Al4 Cu1 Ru1(101) (space group P4/mmm), 13.4 Å thick film by GGA-PBE → work function 4.3 eV
IrTe2 (space group C2/m) by r²SCAN → formation energy -0.4 eV/atom
Co2 Fe5 Ni1 Pt2 (space group P4/mmm) by GGA-PBEsol → density of states within about 0.4 eV of the Fermi level 0.882 states/eV per atom, spin polarisation near the Fermi level -48.79 %, largest spin moment on one atom 2.747 μB
wurtzite AlP (space group P6_3mc), neutral interstitial F (F_i), P-rich environment, 36 atoms per supercell by r2SCAN+D3(BJ) (remark: doubtful: it includes the strain energy of another functional's geometry) → formation energy -2.0 eV
H1 Ti1 (space group Fm-3m), neutral interstitial H (H_i), H-rich environment, 54 atoms per supercell by WC (remark: doubtful: it includes the strain energy of another functional's geometry) → formation energy -0.5 eV
rocksalt PbSe by GGA-PBE → volume 30 Å³/atom [lab value: volume = 28.67 Å³/atom (298 K, diffraction)]
zinc-blende SiGe (space group F-43m), neutral Li interstitial, 54-atom cell by GGA-PBEsol → largest shift of a host atom 0.086 Å
hexagonal GaTe, sheet, 1 ML by PBE+D3(BJ) → ionization potential 5.3 eV [lab value: GaTe (C2/m): ionisation energy = 4.95 eV]